At the r2SCAN+rVV10 level, trigonal Li₂TeCl₆ (P-31m) shows a modulus of rigidity of 10 GPa and a tensile modulus of 25 GPa.
According to r2SCAN+U, with faces that a learned potential relaxed and DFT didn't, triclinic Cr₈O₂₁ (P-1) has an E_form of a 5 nm particle from MLFF-relaxed slabs not re-relaxed in DFT of -1.637 eV per atom.
At the r2SCAN level, monoclinic InVO₂ (C2/m) (remark: the magnetic order is undecided) shows a maximum atomic magnetic moment μ_max of 1.40 Bohr magnetons, a net magnetization of 0.40 T, an absolute DOS spin polarization at EF of 74 % and an energy change from FM to the most stable non-FM ordering of 1 meV per magnetic atom.
At the PBEsol level, WC-type NbN shows a B0 of 339 GPa. As measured, NbN (hexagonal epsilon-NbN, P63/mmc) has a bulk modulus of 360 GPa (powder, synchrotron XRD in diamond-anvil cell).
According to r2SCAN, trigonal Ta₃WC₂ (P-3m1) has a modulus of rigidity of 156 GPa and a tensile modulus of 395 GPa.
At the r2SCAN+rVV10 level, orthorhombic AgMg₂AlS₄ (Pmn2₁) shows a computed direct band gap of 3.27 eV.
At the a learned potential, on slabs that it relaxed and DFT didn't level, tangeite CaCuVO₄(OH) shows an area-weighted surface energy of the Wulff shape (MLIP-relaxed slabs, no DFT relaxation) of 0.87 J/m2, a relative area of the predominant {hkl} family on the equilibrium crystal shape (ECS), from MLIP-optimized slabs without DFT reoptimization of 31 %, a flatness of the Wulff polyhedron based on surface slabs relaxed only with a machine-learned force field of 1.17, an equilibrium morphology elongation (slabs optimised with an ML potential, not with DFT) of 1.01 and a sphericity Ψ of the Wulff construction from slabs optimized with a machine-learned interatomic potential and not with DFT of 0.93.
According to r2SCAN, tetragonal LaAuBi₂ (P4/nmm) has a modulus of rigidity of 22 GPa and a tensile modulus of 60 GPa.
According to r2SCAN, ZnAl10O16 (R3m) has a ρ of 3.93 g cm⁻³, a ΔE vs. competing phases of 29 meV per atom and an atomization energy per atom of 6.24 eV per atom.
At the r2SCAN level, a dilute Bi solute in BiV47N24 (Cm) shows a solution energy E_sol of the solute of 6.12 eV, an E_sol(dopant) at the solubility limit of 6.12 eV, an impurity relaxation volume Ω_rel of 12.7 Å³ and a binding energy of the impurity-vacancy pair of 2.78 eV.
According to r2SCAN+rVV10, the hcp Lu(0001) surface has a surface energy γ of 1.4 J/m2.
At the r2SCAN level, Ag2HgSiS4 (I-42m) shows a minimum swap energy ΔE_swap over pairs of unlike atoms of 0.19 eV.
At the r2SCAN level, tetragonal Tb₂Pd₂In (P4/mbm) shows a B0 of 93 GPa.
According to a hydrogen-like model (on r2SCAN's band mass), In on Mg's site in Mg3ZnO4 (Pm-3m) (remark: a hydrogen-like estimate) has a depth of the deepest CTL from the closest band edge (HSE06 hybrid functional) of 0.03 eV and a HSE06 indium donor ionization energy of 0.03 eV.
At the r2SCAN level, WN2 (Fd-3m) shows a B0 of 131 GPa.
At the r2SCAN level, DyPtBi (F-43m) shows a modulus of rigidity of 47 GPa and a tensile modulus of 122 GPa.